Calculated properties

PBE gives Ca2TiSiO6 (space group Fm-3m) a unit-cell edge length a of 7.484 Å, a crystal density of 3.994 g/cc, a nearest-neighbor distance averaged over all atoms of 1.980 Å, a smallest first-neighbour distance of titanium of 1.949 Å and a maximum distance from Ti to its first-shell neighbors of 1.949 Å. When it is measured, a = 7.41 Å (298 K, synchrotron powder X-ray diffraction). PBE gives CuGaSiO4 (space group Cc) ((001) plane strained biaxially by +3%) a unit-cell edge length a of 6.229 Å, a length of lattice vector b of 11.05 Å, a c-axis length of 5.707 Å, a crystal density of 4.343 g/cc, a nearest-neighbor distance averaged over all atoms of 1.708 Å and a smallest first-neighbour distance of gallium of 1.846 Å. PBEsol predicts that Hg2AsI (space group P3m1) has a unit-cell edge length a of 4.168 Å, a c-axis length of 7.691 Å, a crystal density of 8.655 g/cc and a nearest-neighbor distance averaged over all atoms of 2.791 Å. PBE+U gives Ag2FeF5 (space group I41/amd) a unit-cell edge length a of 6.767 Å and a c-axis length of 13.30 Å. PBE predicts that Ag3Ga3Sn2 (space group Pmm2) (at 2 GPa) has a unit-cell edge length a of 4.624 Å, a length of lattice vector b of 5.807 Å, a c-axis length of 6.026 Å, a crystal density of 7.905 g/cc, a nearest-neighbor distance averaged over all atoms of 2.876 Å and a smallest first-neighbour distance of tin of 2.968 Å. r2SCAN gives Mg5ZnS6 (space group C2/m) (+1% uniaxial strain along [100]) a unit-cell edge length a of 19.19 Å, a length of lattice vector b of 3.652 Å, a c-axis length of 6.329 Å, a crystal density of 3.016 g/cc, a nearest-neighbor distance averaged over all atoms of 2.574 Å and a smallest first-neighbour distance of sulfur of 2.562 Å. PBE predicts that ordered Zr0.25Ti0.75Co (space group P4/mmm) has a unit-cell edge length a of 4.265 Å and a c-axis length of 6.163 Å. rev-vdW-DF2 gives PbSi5C3Ge3 (space group P3m1) (external pressure of 4 GPa) a unit-cell edge length a of 3.068 Å, a c-axis length of 22.27 Å, a crystal density of 5.503 g/cc, a nearest-neighbor distance averaged over all atoms of 2.204 Å, a smallest first-neighbour distance of germanium of 2.425 Å and a maximum distance from Ge to its first-shell neighbors of 2.649 Å. PBE gives NaLaZr2O6 (space group I-42m) ((001) plane strained biaxially by -2%) a unit-cell edge length a of 5.611 Å, a c-axis length of 8.479 Å, a crystal density of 5.477 g/cc, a nearest-neighbor distance averaged over all atoms of 2.175 Å, a smallest first-neighbour distance of sodium of 2.673 Å and a maximum distance from Na to its first-shell neighbors of 2.806 Å. PBE+U predicts that CrSn9O20 (space group C2/m) has a unit-cell edge length a of 14.58 Å, a length of lattice vector b of 6.778 Å, a c-axis length of 7.503 Å and a ∠(a, c) of the conventional cell of 92.50 deg. PBE predicts that Ti2CN (space group R-3m) (+3% uniaxial strain along [1-100]) has a unit-cell edge length a of 3.097 Å, a c-axis length of 14.81 Å, a crystal density of 5.019 g/cc, a nearest-neighbor distance averaged over all atoms of 2.146 Å, a smallest first-neighbour distance of nitrogen of 2.149 Å and a maximum distance from N to its first-shell neighbors of 2.199 Å. PBEsol predicts that ordered Hf0.5Zr0.5SiO4 (space group Pmm2) (external pressure of 7.5 GPa) has a unit-cell edge length a of 3.093 Å, a length of lattice vector b of 3.502 Å, a c-axis length of 10.60 Å, a crystal density of 6.563 g/cc and a nearest-neighbor distance averaged over all atoms of 1.868 Å. LDA predicts that Ge4N4OS (space group Cm) ((001) plane strained biaxially by -1%) has a unit-cell edge length a of 5.648 Å, a length of lattice vector b of 9.747 Å, a c-axis length of 5.085 Å, a crystal density of 4.682 g/cc, a nearest-neighbor distance averaged over all atoms of 1.834 Å and a smallest first-neighbour distance of nitrogen of 1.816 Å. PBE+U predicts that SrMn2Al2O7 (space group C2/c) has a unit-cell edge length a of 13.77 Å, a length of lattice vector b of 9.132 Å, a c-axis length of 5.748 Å and a ∠(a, c) of the conventional cell of 104.4 deg. PBE gives a sheet of ordered WSe1.5S0.5 a unit-cell edge length a of 3.287 Å, a length of lattice vector b of 5.689 Å, a nearest-neighbor distance averaged over all atoms of 2.483 Å, a thickness d from the bottommost to the topmost atom of 3.414 Å, a smallest first-neighbour distance of tungsten of 2.417 Å and a maximum distance from W to its first-shell neighbors of 2.558 Å. r2SCAN predicts that Pb5C3Ge2 (space group P3m1) (external pressure of 1 GPa) has a unit-cell edge length a of 3.744 Å, a c-axis length of 19.15 Å, a crystal density of 8.694 g/cc, a nearest-neighbor distance averaged over all atoms of 2.439 Å, a smallest first-neighbour distance of lead of 2.276 Å and a relative change in volume ΔV/V0 of -2.890 %.